First-principles data

AM05 run on lead zirconium titanium oxide (Pb₂ZrTiO₆) (P4/mmm, No. 123) finished: mean atomic volume = 13.3 Å³ per atom
r²SCAN run on rock-salt TaC (Fm-3m) finished: mean atomic volume = 11.1 Å³ per atom; vs lab value: volume = 11.04 Å³/atom (diffraction)
PBEsol run on MgZn3O4 (P3m1), +2.4% biaxial strain in the (11-20) plane finished: mean atomic volume = 12.1 Å³ per atom
LDA run on BP (Fmm2, No. 42) finished: mean atomic volume = 15.9 Å³ per atom; vs lab value: BP (F-43m): volume = 11.77 Å³/atom (diffraction)
PBEsol run on titanium cobalt nickel silicide (TiCo₂NiSi₂) (Pmc2₁, No. 26), -1.5% strain applied along the [100] axis finished: mean atomic volume = 11.4 Å³ per atom
PET-OMat-S (machine-learned potential) run on Si₃Ge₂Sn (Imm2, No. 44), (001) plane strained biaxially by +1% finished: mean atomic volume = 24.1 Å³ per atom
MACE-MPA-0 (machine-learned potential) run on B2 CoFe (Pm3̄m, No. 221) finished: mean atomic volume = 11.7 Å³ per atom; vs lab value: volume = 11.66 Å³/atom (diffraction)
optB88-vdW run on tin sulfide (SnS) (Imm2, No. 44), (010) plane strained biaxially by -1.2% finished: mean atomic volume = 25.2 Å³ per atom; vs lab value: unstrained SnS (Pnma): volume = 24.19 Å³/atom (diffraction)
PBE run on indium niobium sulfide (InNbS₄) (Cmmm, No. 65), at 2 gigapascals finished: mean atomic volume = 22.3 Å³ per atom
MEAM (force field) run on Fe (Fm3̄m, No. 225) finished: mean atomic volume = 11.8 Å³ per atom; vs lab value: Fe (Im-3m): volume = 11.78 Å³/atom (298 K, diffraction)
PBEsol run on pseudobrookite MgTi₂O₅ finished: mean atomic volume = 11.3 Å³ per atom; vs lab value: volume = 11.37 Å³/atom (diffraction)
PBE run on BaSrTi2O6 (P4/mmm), -0.8% uniaxial strain along [001] finished: mean atomic volume = 12.6 Å³ per atom
PBEsol run on lithium calcium rhenium oxide (LiCa₂ReO₆) (Fm3̄m, No. 225) finished: mean atomic volume = 11.1 Å³ per atom
PET-MAD-S 1.6 (machine-learned potential) run on GaAlSe3 (C2/m) finished: mean atomic volume = 22.5 Å³ per atom
PBEsol run on Ni₆BSn₂ (P6̄2m, No. 189) finished: mean atomic volume = 12.1 Å³ per atom
PBEsol run on Si₂GeC (P4̄m2, No. 115), +0.8% strain applied along the [110] axis finished: mean atomic volume = 15.1 Å³ per atom
CHGNet 0.3.0 (machine-learned potential) run on indium chromium fluoride (In₂CrF₄) (I4/mmm, No. 139) finished: mean atomic volume = 18.4 Å³ per atom
LDA run on Cd2SSe (R-3m), at 2 GPa finished: mean atomic volume = 20.2 Å³ per atom
LDA run on Mo-Pb compound MoPb₂ (P6₂22, No. 180) finished: mean atomic volume = 21.0 Å³ per atom
EAM (force field) run on Al-Ag compound AlAg (P4/mmm, No. 123) finished: mean atomic volume = 16.8 Å³ per atom; vs lab value: AlAg (R-3m): volume = 17.18 Å³/atom (diffraction)
r2SCAN+D3(BJ) run on Al₄TeSeS₂ (P3m1, No. 156) finished: mean atomic volume = 24.7 Å³ per atom
MACE-MPA-0 (machine-learned potential) run on Ni₂TeO₆ (P4₂/mnm, No. 136) finished: mean atomic volume = 10.8 Å³ per atom
PBE run on indium scandium aluminum nitride (In₂ScAlN₄) (Cm, No. 8) finished: mean atomic volume = 14.2 Å³ per atom
PBE run on MoSi (P213) finished: mean atomic volume = 14.6 Å³ per atom
PET-MAD-S 1.6+D3(BJ) (machine-learned potential) run on BiSbTe₃ (R3m, No. 160) finished: mean atomic volume = 33.9 Å³ per atom
r2SCAN+D3(BJ) run on LiBiSCl₂ (Cmcm, No. 63) finished: mean atomic volume = 21.6 Å³ per atom
PBE run on β′-AgMg (remark: doubtful) finished: mean atomic volume = 18.5 Å³ per atom; vs lab value: volume = 17.64 Å³/atom (diffraction)
MACE-MPA-0 (machine-learned potential) run on PdGeO₂ (R3̄m, No. 166), (0001) plane strained biaxially by +1.2% finished: mean atomic volume = 12.6 Å³ per atom
MACE-MPA-0 (machine-learned potential) run on hafnium zirconium niobium nitride (HfZr₂NbN₄) (R3m, No. 160) finished: mean atomic volume = 11.8 Å³ per atom
PET-OMat-S+D3(BJ) (machine-learned potential) run on gold gallium bromide (AuGaBr₄) (C2/m, No. 12) finished: mean atomic volume = 28.8 Å³ per atom
rev-vdW-DF2 run on Ge₂As₂Te₅ (P3̄m1, No. 164), (0001) plane strained biaxially by -2% finished: mean atomic volume = 27.2 Å³ per atom
PBEsol run on Sn₅S₂Se₂Te (Imm2, No. 44), (010) plane strained biaxially by +1.5% finished: mean atomic volume = 27.0 Å³ per atom